First-principles data

[r2SCAN+rVV10] cherepanovite (rhodium monoarsenide): ΔEf = -0.5 eV/atom
[BEEF-vdW] PtS2 in C2/m (remark: doubtful: it relaxed to a cell whose proportions differ from the given one's by over 8%): atomic volume = 22 A^3/atom [experiment: PtS2 (P-3m1): volume = 18.26 Å³/atom (diffraction)]
[mBEEF] HfZrMoRh in P4mm: atomic volume = 17 A^3/atom
[mBEEF] Sr2CaRuO6 in I4/m: magnetic moment = 0.2 μB/atom
[PBEsol] In6PSb4As in C2: ΔEf = -0.1 eV/atom
[r2SCAN] W2PtNi in Pmm2: ΔEf = -0.1 eV/atom
[r2SCAN] CaMg3Bi2N6 in P1: ΔEf = -0.2 eV/atom
[BEEF-vdW] ordered CuBr1.5Cl0.5 in Pm (remark: doubtful: it relaxed to a cell whose proportions differ from the given one's by over 8%): magnetic moment = 0.1 μB/atom